CaAl<sub>2</sub>As<sub>2</sub> in P6<sub>3</sub>/mmc, No. 194, on the lattice of CaTl2As2 by DFT (PBEsol) → bulk modulus 24 GPa
InBi (indium bismuthide) in P4/nmm, No. 129, +1% uniaxial strain along [110] by r²SCAN-L → uniaxial stress, positive in tension 0.380 GPa
TaPd<sub>2</sub>In in P4/mmm, No. 123 by vdW-DF-cx → lowest optical phonon at the zone centre (negative if imaginary) 86.57 cm⁻¹
Nb<sub>5</sub>Mo<sub>4</sub> in P-3m1, No. 164 by HISS → volume 16.5 Å³ per atom
WAlO<sub>4</sub> in C2/m, No. 12 by HSE06 hybrid DFT → lattice constant a 9.106 Å, lattice constant b 5.714 Å, lattice constant c 4.556 Å, density 7.706 g/cm³, mean distance to the nearest neighbour 1.898 Å, β of the conventional cell 92.36 °; vs experiment: a = 9.069, b = 5.705, c = 4.541 Å (X-ray diffraction, on the paper's own axes), density 7.69 g/cm³ (single crystal)
Ti6Co5Fe in Immm by r2SCAN meta-GGA → formation energy -0.40 eV per atom
C12H16Cl2AuN4O2 in P-1, at 2 GPa by optB88-vdW (remark: doubtful: the average over energy may be far from the value at the Fermi level itself, and can even change the other way) → density of states within about 0.4 eV of the Fermi level 0.073 states/eV per atom
NbAu<sub>7</sub> in Fm-3m, No. 225 by SCAN (remark: doubtful: a missing or small moment may come from starting with too little spin, or none) → density of states within about 0.2 eV of the Fermi level 1.020 states/eV per atom